| crystal | space group | case | theory | calculated bandgap [eV] | lab value |
|---|---|---|---|---|---|
| TiSiN₂O | Cc | - | DFT (PBEsol) | 2.5 | - |
| Al2PAs | P3m1 | - | GW (G₀W₀@PBE) | 2.4 | - |
| beta-quartz SiO₂ | - | uniaxial strain ε = +2% along [0001] | HSE06@PBE | 7.5 | unstrained SiO2 (phase not stated): band gap 9.0 eV (300 K) |
| BC₂P | P222₁ | - | PBE+D3(BJ) | 0.8 | - |
| Sc2InGaO6 | R3 | - | HSEsol | 4.9 | - |
| FeCu₃ | P4/mmm | under biaxial strain of +2.4% in the (001) plane | DFT (PBEsol) | 0.0 | - |
| rock-salt ZnO | Fm3̄m | uniaxial strain ε = +1% along [110] | PBE0@PBE | 3.4 | unstrained ZnO (wurtzite, P63mc): band gap 3.37 eV (bulk) |
| NaAu₃S₂ | C2/m | - | DFT (PBE) | 1.0 | - |
| ordered W₀.₅Mo₀.₅SSe | P3̄m1 | - | r2SCAN+D3(BJ) | 0.6 | W0.5Mo0.5SSe (alloy, P63/mmc): optical gap 1.74 eV (nanostructure, UV-Vis absorbance) |
| Fe₃Co₈Pd | P2/m | (010) biaxial strain, ε_∥ = +2%, ε_⊥ = 0 | DFT (PBEsol) | 0.0 | - |
| olivine LiMgPO₄ | - | using the LiMnPO₄ cell parameters | HSEsol | 7.0 | - |
| demicheleite-(Cl) (BiSCl) | Pnma | (001) biaxial strain, ε_∥ = +3%, ε_⊥ = 0 | DFT-LDA | 1.6 | unstrained BiSCl (Pnma): band gap 1.9 eV (powder) |